Calculated properties

With HSE, we obtain for ordered Cd0.4Zn0.6Se in #119 (+1.2% biaxial strain in the (001) plane) a V/N of 25.6 Å3/atom.
Calculations on Fe2MnPd in #225 with HSE yield a density of states N(E) averaged over approximately EF ± 0.2 eV of 0.451 states/eV per atom, a spin polarisation near the Fermi level of -50.10 % and a largest local magnetic moment (spin contribution) of 3.803 Bohr magnetons.
Calculations on Y2GaAl4Si in Amm2 with LDA yield a density of states N(E) averaged over approximately EF ± 0.2 eV of 0.252 states/eV per atom.
Calculations on InGaB4As6 in #8 (-2% uniaxial strain along [001]) with r²SCAN yield a strain-induced change in total energy of 4.465 meV atom⁻¹ and a tension-positive uniaxial stress of -4.177 GPa.
Calculations on Cd7Se5Te2 in #160 with HSE yield a theoretical energy band gap of 0.96 eV.
Calculations on manganese(II) sulfate in #63 with GGA-PBEsol yield a V/N of 12.0 Å3/atom. In the lab, it shows a volume of 12.09 Å³/atom (diffraction).
With rVV10, we obtain for C3H6N6O5 in #14 (at 1.5 GPa) a wavenumber of the lowest-lying optical phonon at the Brillouin zone centre (negative if imaginary) of 42.32 cm-1.
With rMS-RPBEl, we obtain for beryllium nitride in #194 a hole effective mass (harmonic mean over directions) of 0.764 m_0.
Calculations on RbScTe2 in #166 with r²SCAN yield a ΔHf of -1.48 eV atom⁻¹.
Calculations on delafossite silver gallium oxide in #166 (+0.75% biaxial strain in the (0001) plane) with LDA yield a theoretical smallest direct gap of 1.792 eV. When unstrained AgGaO2 (β, Pna21) is measured, the band gap is 2.1 eV.
With GW (G0W0@PBEsol), we obtain for ordered CdSe0.5S0.5 in #26 a theoretical energy band gap of 1.50 eV.
With SevenNet-0 (machine-learned potential), we obtain for WCo in #221 (remark: not the ground state) a V/N of 13.7 Å3/atom.
With CHGNet 0.3.0 (machine-learned potential), we obtain for ludlamite H8Fe3P2O12 (remark: without LO-TO splitting) a top zone-centre optical mode of 3032 cm-1.
With GGA-PBEsol, we obtain for RbKNaAs in #186 a calculated density of 2.755 g/cm3, a ⟨dNN⟩ of 3.309 Å, a lattice constant a of 5.348 Å, a unit-cell edge length c of 10.82 Å and a mean distance between the arsenic site and the 3 closest atoms of 3.088 Å.
With mBEEF, we obtain for CoCu3Al6 in #156 a density of states N(E) averaged over approximately EF ± 0.2 eV of 0.181 states/eV per atom.
With RPA@r²SCAN, we obtain for CdCu in #123 (remark: doubtful: it includes the strain energy of another functional's geometry) a ΔHf of 0.00 eV atom⁻¹.